First-principles data

According to PET-MAD-S 1.6 (machine-learned potential), TiVZn6 in P4/mmm has a mean atomic volume of 14.0 Å³/atom.
In experiments on unstrained AgCl (rock-salt, Fm-3m), the band gap is 3.2 eV (300 K, indirect). According to PBE0@PBE, rock salt silver(I) chloride (+3% biaxial strain in the (110) plane, other dimensions held) has a calculated band-gap energy of 3.04 eV.
According to r²SCAN, Cd2BiCl in No. 187 (remark: doubtful: it includes the strain energy of another functional's geometry) has an enthalpy of formation of -0.37 eV atom⁻¹.
At the GGA-PBE level, AlInN2 in R-3m shows an effective mass of electrons of 0.17 mₑ.
When SrCl2 (Fm-3m) is measured, the formation enthalpy is -828.4 kJ/mol (298 K). According to GGA-PBEsol, fluorite-type strontium chloride (started as Pbcn) has an enthalpy of formation of -2.58 eV atom⁻¹.
According to PBE+D3(BJ), Mo2VWS8 in P-6m2 has a mean atomic volume of 17.1 Å³/atom.
At the GGA-PBEsol level, NbGaC2 in P-3m1 (on the lattice of NbSiC2) shows a mean nearest-neighbour (NN) spacing of 2.016 angstrom and a mean distance between the gallium site and the 5 closest atoms of 2.124 angstrom.
At the PET-OMAD-S+D3(BJ) (machine-learned potential) level, Al2AsSb in No. 156 (+2% uniaxial strain along [1-100], other dimensions held) shows a lowest ω_opt(Γ) (< 0 if imaginary) of 40.10 cm⁻¹.
At the r²SCAN+rVV10 level, MnFe2Co4Ni5 in No. 47 (+3.6% uniaxial strain along [001], other dimensions held) shows a DOS near EF (about ±0.4 eV) of 0.705 states/eV per atom, a DOS spin polarization near EF of -55.52 % and a maximum spin magnetic moment on a single atom of 3.322 μB.
At the GGA-PBEsol level, NbMo3C2N2 in P3m1 (+3.6% biaxial strain in the (0001) plane, other dimensions held) shows a DOS near EF (about ±0.2 eV) of 0.311 states/eV per atom.
According to r²SCAN, TiTaNbC3 in I4mm (+1.6% biaxial strain in the (001) plane) has a calculated band-gap energy of 0.00 eV.
At the r²SCAN level, MgTiSe3 in No. 8 shows a mean atomic volume of 23.0 Å³/atom.
According to r²SCAN, LaGaO3 (lanthanum gallate) in No. 221 (remark: doubtful: it includes the strain energy of another functional's geometry) has an enthalpy of formation of -2.97 eV atom⁻¹.
According to MACE-MPA-0 (machine-learned potential), Sn2Ge3Si3 in No. 8 (+1.6% uniaxial strain along [001]) has a strain energy Es of 1.331 meV/atom and a stress along the uniaxial loading direction (positive for tension) of 1.071 GPa.
According to r²SCAN, Sn2GeSiO8 in No. 12 has a unit-cell edge length a of 9.052 angstrom, a lattice parameter b of 6.003 angstrom, a length of lattice vector c of 4.546 angstrom, a crystallographic density Dx of 6.269 g cm⁻³, a mean nearest-neighbour (NN) spacing of 1.858 angstrom and a lattice angle β of the conventional cell of 91.17 deg.
According to GGA-PBE, KCo2Hg9 in No. 191 has a unit-cell edge length a of 9.090 angstrom, a length of lattice vector c of 4.222 angstrom, a crystallographic density Dx of 10.79 g cm⁻³ and a mean nearest-neighbour (NN) spacing of 2.874 angstrom.
According to MACE-MPA-0 (machine-learned potential), 24R-silicon carbide (+2% biaxial strain in the (0001) plane) has a strain energy Es of 14.68 meV/atom and an average in-plane normal stress (+ tensile, − compressive) of 10.78 GPa.
According to GGA-PBEsol, Cd4STe3 in No. 6 (remark: doubtful) has a DOS near EF (about ±0.2 eV) of 0.024 states/eV per atom.
According to GGA-PBE, LaRhGe3 in No. 107 has a mean atomic volume of 20.6 Å³/atom.
At the PBE+D3(BJ) level, Mo4S6SeTe in No. 6 (at 8 GPa) shows a mean atomic volume of 16.6 Å³/atom.
At the PET-OMat-S (machine-learned potential) level, Pt6GeSi2 in P-6 (-1.5% biaxial strain in the (0001) plane) shows a strain energy Es of 5.319 meV/atom and an average in-plane normal stress (+ tensile, − compressive) of -3.772 GPa.
According to GGA-PBEsol, RhCo2 in No. 12 (-3% uniaxial strain along [010]) has a maximum first-shell Rh–neighbour separation r_max of 2.625 angstrom and an avg. transverse strain εT of 0.923 %.
According to GGA-PBE, Pd3Ni5Si8 in No. 8 (+1.5% uniaxial strain along [001]) has a DOS near EF (about ±0.4 eV) of 0.313 states/eV per atom, a strain energy Es of 1.413 meV/atom and a stress along the uniaxial loading direction (positive for tension) of 1.960 GPa.
At the PBE+U level, Cs4SrNi3F12 in No. 166 shows an enthalpy of formation of -2.92 eV atom⁻¹.
According to GGA-PBE, zinc-blende SiGe in F-43m (-0.75% biaxial strain in the (001) plane) has a strain energy Es of 1.143 meV/atom and an average in-plane normal stress (+ tensile, − compressive) of -1.117 GPa.
At the PET-OMAD-S (machine-learned potential) level, WMo3N4 in No. 12 (+6.75% shear strain between [100] and [010]) shows a strain energy Es of 38.45 meV/atom and a shear stress of 18.58 GPa.
According to r²SCAN, InGa3Sb4 in No. 38 has a mean atomic volume of 30.4 Å³/atom.
When KHgSb (P63/mmc) is measured, a = 4.78, c = 10.22 Å (powder diffraction). According to GGA-PBEsol, KHgSb in No. 194 (remark: doubtful) has a length of lattice vector c of 10.07 angstrom.
According to GGA-PBEsol, PtSi5C5Sn in No. 156 (+2.4% uniaxial strain along [1-100]) has an avg. transverse strain εT of -0.476 %.
According to rev-vdW-DF2, NbBiBr in No. 156 has a DOS near EF (about ±0.2 eV) of 0.713 states/eV per atom and an average electron speed at the Fermi level of 3.609 10⁵ m/s.
According to GGA-PBE, AgY2Ge2 in No. 127 has a DOS near EF (about ±0.2 eV) of 0.512 states/eV per atom.
According to GGA-PBEsol, a 2D sheet of WSeTe (+1% uniaxial strain in its plane, at right angles to a shortest lattice vector) has an effective mass of electrons of 0.33 mₑ.